r2SCAN meta-GGA gives quadruple perovskite CaMn3V4O12 a crystal density of 4.98 g/cm³, an energy relative to competing phases of 3 meV per atom, an E_coh per atom of 5.80 eV per atom and a N(EF) of 0.48 per eV per atom.
Measurements on Sr2Cu6P5 (I4/mmm) find a volume of 16.06 Å³/atom (293 K, diffraction). DFT (PBEsol) predicts that tetragonal Sr2Cu6P5 (I4/mmm, tetragonal) has a cell volume per atom of 15.3 A^3/atom.
r2SCAN meta-GGA predicts that an orthorhombic Mg2OS(0 0 1) slab (Pmmn, orthorhombic) has an E_vac − E_VBM of 5.45 eV.
r²SCANh gives Rb16Li7AgAl8H48 (C2/m) a calculated SOC-corrected band gap of 3.13 eV, a crystal density of 2.52 g/cm³ and an energy relative to competing phases of 15 meV per atom.
r2SCAN meta-GGA gives an orthorhombic Mn8Si(1 3 3) slab (Fmm2, orthorhombic) a surface energy σ of 1.58 J m-2.
r2SCAN meta-GGA predicts that an orthorhombic Ni3RhGe2(0 1 1) slab (Pmc21, orthorhombic) (no spin) has a surface energy σ of 1.78 J m-2.
r2SCAN meta-GGA predicts that cubic YAl (Pm-3m, cubic) has a rigidity modulus of 38 GPa and a Young's modulus (Y) of 96 GPa.
r²SCAN+rVV10 predicts that the (111) surface of RbTlS4 (P1) has a surface energy σ of 0.23 J m-2.
r2SCAN meta-GGA predicts that cubic samarium dititanate (Sm2Ti2O7) (Fd-3m, cubic) (remark: without LO-TO splitting) has a highest optical phonon frequency at Γ of 758 1/cm.
r2SCAN meta-GGA predicts that triclinic Cd15Be8AuO24 (P1, triclinic) has a ΔHf of -1.67 eV per atom.
r2SCAN meta-GGA gives a tetragonal TiTa2B2(3 1 0) slab (P4/mbm, tetragonal) an electron work function of 4.23 eV.
r2SCAN meta-GGA gives Pt2InSe3 (P-3m1) a crystal density of 9.47 g/cm³, an energy relative to competing phases of 13 meV per atom, an E_coh per atom of 4.07 eV per atom and a N(EF) of 0.23 per eV per atom.
r2SCAN meta-GGA gives tetragonal La2Ni4CuGe3 (P-4m2, tetragonal) a compression modulus of 121 GPa.
r2SCAN meta-GGA predicts that monoclinic copper germanium telluride (Cu2GeTe3) (Cc, monoclinic) has a rigidity modulus of 26 GPa and a Young's modulus (Y) of 67 GPa.
r2SCAN meta-GGA gives the (110) surface of Zr2Zn (I4/mmm) a surface energy σ of 1.72 J m-2.
r2SCAN meta-GGA gives monoclinic ordered Au3Cd0.5Zn1.5 (P21/m, monoclinic) a ΔHf of -0.19 eV per atom.
r2SCAN meta-GGA gives triclinic Hf14ZrTaO32 (P1, triclinic) (remark: the magnetic order is undecided) a total magnetic moment per atom of 0.02 μ_B/atom.
r2SCAN meta-GGA predicts that tetragonal Zn2SnSe4 (I-42m, tetragonal) has a ΔHf of -0.65 eV per atom.
r2SCAN meta-GGA gives orthorhombic Bi2GeO5 (Cmc21, orthorhombic) a flatness of the Wulff construction of 1 and a weighted surface energy of the Wulff shape of 0.777 J m-2.
r2SCAN meta-GGA predicts that a rhombohedral Nd2Ga2Sb(01-15) slab (R-3m, rhombohedral) has an electron work function of 3.97 eV.
HSE06+D3 predicts that trigonal Mg2Ga2S5 (P-3m1, trigonal) has a cell volume per atom of 19.2 A^3/atom.
r2SCAN meta-GGA predicts that orthorhombic Sr3Rh2O7 (Pbcn, orthorhombic) has a calculated band gap of 0.00 eV.
r2SCAN meta-GGA predicts that Se_{i} in alpha-trisilicon tetranitride has an interstitial selenium binding energy of -4.50 eV, a relaxation volume of one Se interstitial of 9.0 Å3 and a change in total magnetization of the cell upon insertion of one Se atom of 0.00 Bohr magnetons.
HSE06 hybrid DFT predicts that Ca2Bi2Se5 (Pnma) has a calculated band gap of 1.30 eV.